Crystal	Space group	Case	Theory	Remark	Result	measured
CGa2S	R3m	neutral vacant Ga site (4-fold site), 28-atom supercell	PBE+D3(BJ)	doubtful: the moment doesn't fit the electron count, so bands are partly filled on this k-mesh	calculated width of the largest electronic gap close to EF 0.672 eV; calculated gap between the highest occupied and lowest unoccupied levels 0.000 eV	-
α-quartz SiO2	P3221	(0001) surface, 10.9 Å film	SevenNet-l3i5+D3(BJ) (machine-learned potential)	-	surface energy per unit area 2.41 J m-2	SiO2 (quartz, P3121): mean surface energy 0.78 J/m² (powder)
Si3Ti3V2	P63/mcm	neutral vacant vanadium site, 32-atom supercell	r2SCAN	-	average DOS within approximately ±0.4 eV of the Fermi level 0.623 states/eV per atom	-
δ′-NTi2	-	(001) facet, slab thickness = 8.8 Å	PBEsol	-	average DOS within approximately ±0.2 eV of the Fermi level 0.556 states/eV per atom	-
TaNbP2	Pc	Ge substituting for P (site 2 of 2), 1 in 16	r2SCAN	-	cell length a 4.725 Å; unit-cell parameter b 4.730 Å; unit-cell edge length c 6.182 Å; ⟨dNN⟩ (dopant site, 6-fold coordination) 2.591 Å; relative change in volume per atom 0.742 %	-
NbO5Ta	P2/m	-	PBEsol	-	mean interatomic distance between niobium and its 6 nearest neighbouring atoms 1.995 Å	-
BC8 Si	-	-	PBE	-	average volume per atom 18.5 A^3/atom	volume 18.26 Å³/atom (diffraction)
GeN4Si2	Imma	-	PET-MAD-S 1.6 (machine-learned potential)	-	energy of mixing ΔE_mix (reference states: Ge3N4 and Si3N4, both in space group Fd-3m) 49.79 meV atom⁻¹	-
Br4LaNd	C2/m	2D sheet, 1L	PBE+D3(BJ)	-	⟨dNN⟩ 3.139 Å; thickness between the outermost atoms 3.485 Å; cell length a 3.678 Å; unit-cell parameter b 7.430 Å	-
N3Nb2Ta	-	(10-10) slab, approximately 7 Å in thickness, {11-20}-oriented in the parent hexagonal frame, carbon in place of the outermost nitrogen	r2SCAN	-	calculated band-gap energy 0.00 eV	-
Fe3Sn	Fm-3m	neutral Fe-on-Sn antisite, 32-atom cell	PBEsol	-	average DOS within approximately ±0.4 eV of the Fermi level 0.876 states/eV per atom; spin polarization near the Fermi level -33.77 %; total magnetic moment per cell 53.84 Bohr magnetons; maximum local spin moment 2.625 Bohr magnetons	-
Mo5Ta	Cmmm	(010) facet, slab thickness = 13.5 Å	PBE	-	surface energy per unit area 2.82 J m-2	-
As4Ga2In3Sb	Imm2	(100) facet, slab thickness = 8.5 Å	r2SCAN	-	calculated band-gap energy 1.06 eV	-
orthorhombic B2Ru	-	(100) facet, slab thickness = 7.1 Å	PBEsol	-	E_vac − EF 4.98 eV	-
cubic Li2S	-	(111) facet, slab thickness = 6.6 Å	r2SCAN	-	conduction band minimum below the vacuum level 0.79 eV	-
CuPt-ordered AlAs2Ga	R3m	(11-20) facet, slab thickness = 12.0 Å	MACE-MPA-0 (machine-learned potential)	-	surface energy per unit area 0.62 J m-2	-
Th2N2Se	I4/mmm	Br substituting for Se, 1 in 5	LDA	doubtful: it includes the strain energy of another functional's geometry	substitution energy E_sub 0.62 eV	-
cubic SrHfO3	Pm-3m	neutral O interstitial, 40-atom cell	HSE06	-	calculated width of the largest electronic gap close to EF 3.059 eV; calculated gap between the highest occupied and lowest unoccupied levels 1.603 eV; total magnetic moment per cell 2 Bohr magnetons; maximum local spin moment 1.183 Bohr magnetons	undoped SrHfO3 (cubic perovskite, Pm-3m): band gap 6.1 eV
Ruddlesden-Popper CdCl4Rb2	-	-	MS2	-	average volume per atom 31.8 A^3/atom	-
cubic CsO4Cl	F-43m	(110) surface, 5.7 Å film	PBE	doubtful: the cells may differ in a second way, such as a distortion that only some of them made, so their differences needn't come from the stated change	surface energy per unit area 0.09 J m-2	-
AlN	F-43m	(110) surface, 14.0 Å film	PBE0@PBE	-	calculated lowest direct band-gap energy E_dir 4.751 eV	AlN (F-43m): smallest direct gap 5.93 eV (film, spectroscopic ellipsometry)
CaMo2O8Pb	I-4	neutral vacant Mo site (site 2 of 2), 24-atom supercell	r2SCAN	-	total magnetic moment per cell 2 Bohr magnetons; maximum local spin moment 0.800 Bohr magnetons	-
B1 OZn	-	(001) facet, slab thickness = 6.4 Å	HSE06@PBE	-	ionization energy 6.46 eV	OZn (P63mc): ionisation energy 7.7 eV (hole-blocking layer, quoted as HOMO level)
Al2GaLi3O6	C2/m	-	SevenNet-0 (machine-learned potential)	-	GH 73.37 GPa; Hill Young's modulus EH 184.4 GPa; Poisson's ratio from the Hill-averaged bulk and shear moduli 0.257; polycrystalline P-wave velocity 7.608 km/s; transverse acoustic velocity vT in polycrystalline form 4.352 km/s; Debye temperature (elastic) 702.9 K	-
MgO2Zn	P3m1	substitutional N on the O site (site 2 of 6), 4.17% N doping	PBE	-	cell length a 3.298 Å; unit-cell edge length c 15.66 Å; ⟨dNN⟩ (dopant site, 4-fold coordination) 1.995 Å; relative change in volume per atom 0.119 %	-
Al3In	I4/mmm	substitutional Sn on the Al site (site 2 of 2), site fraction 1/24	rev-vdW-DF2	-	substitution energy E_sub 0.41 eV	-
SnGeBi4Te8	C2/m	-	LDA	-	conduction-band effective mass 0.11 m_0	-
InMnO8V2	C2/m	-	LDA	-	volumetric mass density 4.584 g cm⁻³; ⟨dNN⟩ 1.733 Å; cell length a 8.159 Å; unit-cell parameter b 5.581 Å; unit-cell edge length c 6.360 Å; cell angle beta (conventional cell) 91.45 deg	-
Pt2S7SeSn2	Cm	-	LDA	doubtful: it includes the strain energy of another functional's geometry	formation energy -0.52 eV/atom	-
CIY	-	neutral antisite Y on the I sublattice in a sheet, 24-atom supercell	r2SCAN	doubtful	E_vac − EF 4.44 eV	-
Mo2W	Fmmm	-	EAM (force field)	-	average volume per atom 15.8 A^3/atom	-
Mo3InSe3	P63/m	-	MACE-MPA-0 (machine-learned potential)	-	formation energy -0.45 eV/atom	-